Computed values

In experiments on MgSiN2 (Pna21), the shear modulus is 113 GPa (powder) and the Young's modulus is 281 GPa (powder).
Task: estimate the DFT-LDA result for trigonal magnesium silicon nitride in P3m1, trigonal.
Answer: G_VRH 88.86 GPa, Hill-averaged Young's modulus 225.4 GPa, elastic modulus C11 310.0 GPa, elastic modulus C12 111.3 GPa and elastic modulus C13 69.23 GPa

Task: estimate the PET-MAD-S 1.6 (machine-learned potential) result for tetragonal K3TiF7 in P4/mbm, tetragonal.
Answer: formation energy -3.44 eV atom⁻¹

Task: estimate the optB88-vdW result for CuSiO3 in Pmn21.
Answer: density of states within about 0.2 eV of the Fermi energy 0.362 states/eV per atom

Q: What does r²SCAN give for cubic TaCo2 in Fd-3m, cubic (-0.5% biaxial strain in the (111) plane)?
A: The density of states within about 0.2 eV of the Fermi energy is 0.831 states/eV per atom, the spin polarization around the Fermi energy is 15.01 % and the largest on-site spin moment is 1.433 Bohr magnetons.